Computed values

MnP [Cmcm, No. 63]
functional: r²SCAN+rVV10
volume: 11.2 Å³ per atom
expt.: MnP (Pnma): volume 12.34 Å³/atom (diffraction)

CoCu2In2 [P3m1, No. 156], under 16 GPa pressure
functional: r²SCAN
volume: 14.6 Å³ per atom